Simulation summary

[hybrid DFT (HSE06)] CuSCN (P63mc): calculated energy gap = 3.2 eV; vs lab value: band gap = 3.6 eV
[hybrid DFT (HSE06)] orthorhombic BaCuO2 (#62): net magnetic moment μ = 0.0 Bohr magnetons per atom